Calculations on CdSiP2 chalcopyrite with SCAN yield an isotropic shear modulus of 44.0 GPa, an isotropic Young's modulus of 113 GPa, an isotropic Poisson's ratio of 0.280, an elastic constant C11 of 130 GPa, an elastic constant C12 of 60.7 GPa and an elastic constant C13 of 68.0 GPa.
Calculations on Fe2SiO4 (Pnma, No. 62) with r²SCAN+D3 (remark: D3 may have made this false; in its own antiferromagnetic order) yield a magnetic moment of 0.0 μB per atom.
Calculations on Ce7Ni3 (P63mc, No. 186) with vdW-DF3-opt2 yield a volume of 23 Å³ per atom.
With vdW-DF3-opt2, we obtain for rhombohedral Bi2Se3 (R-3m) a calculated band gap of 0.1 eV. Experimentally, it has a band gap of 0.22 eV (rhombohedral tetradymite, 10 K, luminescence).